Calculated properties

When monoclinic NiFeVO5 [C2/c] is calculated with PBE+U, the largest atomic magnetic moment is 3.87 Bohr magnetons, the μ0M is 0.00 T and the energy change from FM to the most stable non-FM ordering is -84 meV per magnetic atom.
When tetragonal YIrGe2Si [I4mm] (non-spin-polarized) is calculated with r²SCAN, the calculated density is 8.23 g/cm³, the atomisation energy per atom is 5.40 eV atom⁻¹ and the Fermi-level density of states is 0.26 per eV per atom.
When monoclinic ZnMnCrO4 [C2/c] is calculated with r²SCAN, the theoretical band gap is 1.0 eV.
When monoclinic sodium calcium orthosilicate [Pc] is calculated with r²SCAN, the calculated density is 2.61 g/cm³, the energy relative to the most stable decomposition products is 35 meV per atom and the atomisation energy per atom is 5.23 eV atom⁻¹. In the lab, Na2CaSiO4 (isometric, P213) shows a density of 2.79 g/cm³.
We ran r²SCAN on Re2NiIr2 [I4/mmm] and found that its modulus of rigidity (G) is 160 GPa and its elastic modulus is 412 GPa.
We ran r2SCAN+rVV10 on tetragonal PbVO3 [I41md] and found that its theoretical band gap is 0.0 eV.
We ran r2SCAN+U on rhombohedral Cs4Mn3Br12 [R-3m] and found that its theoretical band gap is 0.0 eV.
When Sr2CrMoO6 [C2/m] is calculated with r2SCAN+U, the calculated density is 5.77 g/cm³.
We ran r2SCAN+U on monoclinic Ni2B6O11 [C2] and found that its modulus of rigidity (G) is 91 GPa and its elastic modulus is 238 GPa.
We ran r2SCAN+U on monoclinic Cr3F8 [C2/m] and found that its volume per atom is 14 Å³ per atom.
We ran HSE on orthorhombic KPS3 [Immm] and found that its theoretical band gap is 2.7 eV.
We ran r2SCAN+D4 on triclinic CH3PCl3 [P1] and found that its calculated density is 1.69 g/cm³.
We ran r²SCAN on spinel zinc thioaluminate and found that its theoretical band gap is 2.9 eV. As measured, it has a band gap of 3.42 eV (spinel).
When tetragonal bismuth oxyselenide [I4/mmm] is calculated with r2SCAN+D4, the calculated density is 9.55 g/cm³ and the energy relative to the most stable decomposition products is -61 meV per atom.
We ran GGA-PBE on tetragonal Ce2CoIn8 [P4/mmm] and found that its calculated density is 7.80 g/cm³, its energy relative to the most stable decomposition products is 0 meV per atom, its atomisation energy per atom is 3.25 eV atom⁻¹ and its Fermi-level density of states is 1.22 per eV per atom.
When LaNI [C2/m] is calculated with r²SCAN, the volume per atom is 28 Å³ per atom.
When monoclinic lutetium oxide [C2/m] is calculated with GGA-PBE, the heat of formation is -3.4 eV atom⁻¹. Experimentally, Lu2O3 (Ia-3) has a formation enthalpy of -1880 kJ/mol, or -3.897 eV/atom.
When CuCrS2 [R-3m] is calculated with r²SCAN, the theoretical band gap is 1.2 eV. In experiments on CuCrS2 (R3m), the band gap is 0.83 eV (nanostructure, UV-vis-NIR absorption).
We ran r²SCAN on tetragonal ThGeTe [I4/mmm] and found that its bulk modulus B0 is 78 GPa.
We ran r2SCAN+rVV10 on monoclinic Rb2TlAuS2 [Cc] and found that its theoretical band gap is 1.9 eV.
We ran GGA-PBE on FeZrOF5 [Cmc21] and found that its net magnetization is 0.0 Bohr magnetons per atom.
When monoclinic (Se5S3)(Br2)2 [Cm] is calculated with r2SCAN+D4, the heat of formation is 0.0 eV atom⁻¹.
We ran r²SCAN on hexagonal Mn3In [P63/mmc] and found that its theoretical band gap is 0.0 eV.
When hexagonal SrBe3O4 [P-62c] is calculated with r2SCAN+rVV10, the bulk modulus B0 is 150 GPa.